How well do first-principles methods describe Cu3(TeO3)2Br2 (C2/m)?

Volume
- experiment: 17.61 Å³/atom (diffraction)
- calculated, r²SCAN+rVV10: 17.28 Å³/atom
- calculated, r²SCAN+U+rVV10: 17.32 Å³/atom